Calculated properties

3R-gallium monoselenide by GW (G0W0@PBE) => calculated E$_{g}$ 1.71 eV; vs expt.: band gap = 2.0 eV